First-principles data

When cubic sodium sulfide is calculated with OFR2, the bulk modulus is 34 GPa. When Na2S (Fm-3m) is measured, the bulk modulus is 49.4 GPa (antifluorite, isothermal, literature value used as model input). When cobalt triantimonide skutterudite is calculated with r2SCAN+rVV10, the bulk modulus is 96 GPa. In experiments on CoSb3 (Im-3), the bulk modulus is 84 GPa (skutterudite). We ran r2SCAN+rVV10 on akimotoite (magnesium metasilicate) (space group R3̄) and found that its bulk modulus is 216 GPa. Experiment gives it a bulk modulus of 212 GPa (ilmenite structure, 298 K, adiabatic). When zinc-blende cadmium selenide is calculated with PBE, the bulk modulus is 45 GPa. Experiment gives CdSe (wurtzite, P63mc) a bulk modulus of 53 GPa. We ran r2SCAN0 on calcite-type cobalt carbonate and found that its bulk modulus is 140 GPa. As measured, it has a bulk modulus of 125 GPa. We ran B3LYP on rock-salt PbSe (space group Fm-3m) and found that its bulk modulus is 45 GPa. In experiments on it, the bulk modulus is 48.5 GPa. We ran revTPSS on cubic RbBH4 (space group F-43m) and found that its bulk modulus is 12 GPa. Experiment gives RbBH4 (Fm-3m) a bulk modulus of 14.5 GPa. We ran HSEsol, Reuss's bound, as under hydrostatic pressure on orthoferrosilite (ferrous metasilicate) and found that its bulk modulus is 86 GPa. Experiment gives it a bulk modulus of 101 GPa (295 K, Voigt-Reuss-Hill average of measured elastic constants). We ran r2SCAN0 on Cs₂CuCl₄ (cesium tetrachlorocuprate) (space group Pnma) and found that its bulk modulus is 14 GPa. When it is measured, the bulk modulus is 15 GPa. When AlB2-type ZrB2 (space group P6/mmm) is calculated with rev-vdW-DF2, the bulk modulus is 243 GPa. In the lab, ZrB2 (P6/mmm) shows a bulk modulus of 240.1 GPa (single crystal, 300 K, rectangular parallelepiped resonance). When half-Heusler niobium iron antimonide is calculated with HSEsol, the bulk modulus is 204 GPa. We ran revTPSS on BaSO4 (space group Pnma) and found that its bulk modulus is 53 GPa. Measurements on it find a bulk modulus of 54.5 GPa (barite, adiabatic). We ran rVV10 on rock-salt hafnium nitride and found that its bulk modulus is 263 GPa. As measured, HfN (Fm-3m) has a bulk modulus of 306 GPa (rock salt, from single-crystal elastic constants). We ran r2SCAN on KPb₂Cl₅ (potassium lead chloride) (space group P2₁/c) (remark: it relaxed far from the starting structure) and found that its bulk modulus is 25 GPa. When calcite calcium carbonate (space group R3̄c) is calculated with B3LYP, the bulk modulus is 77 GPa. Experiment gives CaCO3 (R-3c) a bulk modulus of 74 GPa (calcite). We ran SCAN on perovskite potassium magnesium fluoride and found that its bulk modulus is 83 GPa. Measurements on it find a bulk modulus of 75 GPa (cubic perovskite, adiabatic). When PbF₂ (lead fluoride) (space group Fm3̄m) is calculated with r2SCAN0, the bulk modulus is 79 GPa. As measured, it has a bulk modulus of 63 GPa (at 296 K, from adiabatic elastic data). We ran HSE06, Reuss's bound, as under hydrostatic pressure on alunite (KAl₃(SO₄)₂(OH)₆) and found that its bulk modulus is 47 GPa. We ran optB86b-vdW on tetragonal lead tungstate and found that its bulk modulus is 73 GPa. Experimentally, it has a bulk modulus of 64 GPa (single crystal, high-pressure single-crystal X-ray diffraction). When corundum-type titanium(III) oxide is calculated with RPBE, the bulk modulus is 196 GPa. Experimentally, it has a bulk modulus of 207.6 GPa (adiabatic). We ran B3LYP on zinc-blende copper(I) chloride (space group F4̄3m) and found that its bulk modulus is 41 GPa. In the lab, it shows a bulk modulus of 39.3 GPa (sphalerite). We ran PBE0 on cubic barium stannate and found that its bulk modulus is 161 GPa. Experiment gives it a bulk modulus of 146 GPa (cubic, ceramic). When CsMnBr₃ (cesium manganese bromide) (space group P6₃/mmc) is calculated with revPBE, Reuss's bound, as under hydrostatic pressure, the bulk modulus is 8 GPa. We ran vdW-DF-cx on CaFeSi₂O₆ hedenbergite and found that its bulk modulus is 120 GPa. Experimentally, it has a bulk modulus of 118 GPa (hedenbergite, adiabatic).